First-principles data

crystal & symmetry & system & theory & remark & static k value & expt. \\
\hline
Li6SbO5I & F-43m & - & r2SCAN+D3(BJ)-ATM & - & 8.8 & - \\
Zn3TeS2 & I2_12_12_1 & (001) in-plane biaxial strain of +2% & DFT-r2SCAN & - & 17.0 & - \\
Mg2SiO4 & P-3m1 & (0001) in-plane biaxial strain of +3% & DFT-r2SCAN & - & 10.0 & unstrained Mg2SiO4 (forsterite, Pnma): static permittivity 6.2 (at 1 MHz) \\
Ba4H4AtCl3 & I4mm & - & DFT-r2SCAN & - & 10.9 & - \\
Sr2OPo & P4/nmm & - & DFT-r2SCAN & - & 13.0 & - \\
CuAlO2 & Pna21 & - & DFT-PBEsol & doubtful & 10.0 & CuAlO2 (R-3m): static permittivity 9.3 (single crystal, in the basal plane, infrared reflectance and fringe fit) \\
Rb4I3BrF4 & Amm2 & under uniaxial strain of +1.5% in the [001] direction, other dimensions fixed & DFT-PBEsol & - & 10.1 & - \\
CaMg2AsBi & P3m1 & - & DFT-PBEsol & doubtful & 18.7 & - \\
LiSrAs & P-6m2 & - & DFT-PBEsol & doubtful & 21.4 & - \\
MgLaCuP2 & P3m1 & -1.6% biaxial strain in the (11-20) plane & DFT-PBEsol & doubtful & 21.2 & - \\
ordered Sc0.5In0.25Al0.25N & R3m & - & DFT-r2SCAN & - & 35.9 & - \\
10H-SiC & P3m1 & at 12 GPa & DFT-r2SCAN & - & 9.7 & SiC (6H, P63mc) at ambient pressure: static permittivity 9.66 (300 K) \\
K2Li2ZrTe4 & C222 & - & DFT-r2SCAN & - & 10.6 & - \\
ordered Mg0.25Cd0.25Zn0.5O & P-42m & - & DFT-PBEsol & doubtful & 9.7 & - \\
Mg2GeO4 & Imma & at 4 GPa & DFT-PBEsol & - & 8.4 & - \\
KHBr2 & R-3m & - & DFT-PBEsol & - & 6.7 & - \\
LiNbO3-type MgTiO3 & R3c & - & DFT-PBEsol & - & 23.6 & MgTiO3 (R-3): static permittivity 17 (ceramic, at 5 GHz) \\
Li5NBr2 & Immm & - & DFT-PBEsol & - & 8.0 & - \\
MgSbSe2I & C2/m & under uniaxial strain of +0.8% in the [100] direction & DFT-PBEsol & - & 27.7 & - \\
cubic CaGeO3 perovskite & - & - & AM05 & doubtful & 79.5 & CaGeO3 (perovskite, Pnma): static permittivity 25 (approximate, decompressed high-pressure phase, infrared reflectivity) \\
BaSiO3 & R-3m & - & DFT-r2SCAN & - & 23.5 & BaSiO3 (P212121): static permittivity 11.1 (polycrystal, 92.4% dense, Hakki-Coleman resonator) \\
Ba2LaAuO6 & Fm-3m & - & DFT-PBEsol & - & 26.8 & - \\
Cs2SnCd2Te4 & C2/m & - & DFT-PBEsol & - & 22.3 & - \\
ScBi2SbS6 & P1 & -1.2% uniaxial strain along [001] & DFT-PBEsol & - & 34.9 & - \\